thorium hexaboride (Pm-3m, cubic), (311) surface plane, 4.9 Å slab
functional: r²SCAN+D4
surface energy per unit area: 2.49 J/m2

zinc-blende GaP (F-43m)
functional: DFT (LDA)
Voigt–Reuss–Hill shear modulus: 56.44 GPa
Young's modulus (Voigt–Reuss–Hill average): 140.1 GPa
elastic stiffness coefficient c<sub>11</sub>: 143.2 GPa
elastic stiffness coefficient c<sub>12</sub>: 63.65 GPa
elastic stiffness coefficient c<sub>44</sub>: 71.35 GPa
Voigt-Reuss-Hill Poisson ratio ν<sub>VRH</sub>: 0.241
measured: shear modulus = 55.3 GPa (isotropic average of measured elastic constants), Young's modulus = 140 GPa, C11 = 141.2 GPa (zincblende, single crystal, 300 K, n-type, 1-8e16 cm-3), C12 = 62 GPa, C44 = 70.33 GPa (single crystal, 300 K), Poisson's ratio = 0.31 (single crystal)

Cl<sub>2</sub>MgNa<sub>4</sub>Te<sub>2</sub> (I4/mmm, tetragonal)
functional: DFT (LDA)
atomic volume: 24.0 A^3/atom

CdLiPt<sub>6</sub> (P4/mmm, tetragonal)
functional: DFT (r2SCAN)
mean density of states in a window of roughly ±0.4 eV centred on E<sub>F</sub>: 0.666 states/eV per atom